compound; symmetry; lab value; functional; remark; result
orthorhombic MgAuGa; Pnma; -; DFT (r2SCAN); -; "share of sunlight that a flat surface absorbs 29 %; plasmonic quality −ε1/ε2 at 350 nm 0.74; reflectance at 350 nm 64 %; transmittance of daylight through a film 10 nm thick 24 %; contrast of the reflectance between polarisations at 350 nm 6 points; ratio of the second-greatest to the greatest of the three principal plasma energies 0.95"
rhombohedral CaIrCuH6; R3m; -; DFT (r2SCAN); -; formation energy -0.4 eV/atom
cubic Ti3Si; Pm-3m; -; DFT (PBE); -; "density 4.55 g/cm³; energy above competing phases 83 meV/atom; cohesive energy 5.53 eV/atom; states at Fermi level 1.07 per eV per atom"
orthorhombic Na2AgSb; Cmcm; -; r2SCAN+rVV10; without LO-TO splitting; highest zone-center phonon frequency 211 cm-1
orthorhombic LuIn2; Cmmm; -; DFT (PBEsol); -; resistivity at 300 K of a square wire 8 nm wide 28.1 μΩ cm
hexagonal KBeB3N4; P-6m2; -; DFT (r2SCAN); -; formation energy -1.2 eV/atom
trigonal Ca2Ga2As2S; P-3m1; -; DFT (r2SCAN); -; net magnetic moment 0.0 μB/atom
Ag2ZnI4; Pmn21; -; r2SCAN+rVV10; -; "hole mass in the heaviest direction 2.06 mₑ; holes' distance to the next band at their edge 0.08 eV; electrons' least distance to the next band, among the states near their edge 0.73 eV; holes' least distance to the next band, among the states near their edge 0.00 eV; greatest mass of either carrier in any direction 2.06 mₑ; greater of the two carriers' density-of-states masses 1.48 mₑ"
monoclinic Cs2CdBr4; P21/m; Cs2CdBr4 (Pnma): volume 40.60 Å³/atom (diffraction); r2SCAN+rVV10; -; volume 39 Å³/atom
rhombohedral Ba2BiSbO6; R-3; -; DFT (r2SCAN); -; "hole mass in the heaviest direction 0.82 mₑ; holes' distance to the next band at their edge 1.16 eV; electrons' least distance to the next band, among the states near their edge 2.29 eV; holes' least distance to the next band, among the states near their edge 1.07 eV; mean mass of the heavier carrier 0.81 mₑ; ratio of the heavier carrier's mean mass to the lighter one's 2.17"
hexagonal Na5MgSnSb; P-6m2; -; G0W0 with spin-orbit coupling; -; calculated band gap 0.7 eV
chalcopyrite CuBSe2; I-42d; -; DFT (r2SCAN); -; volume 17 Å³/atom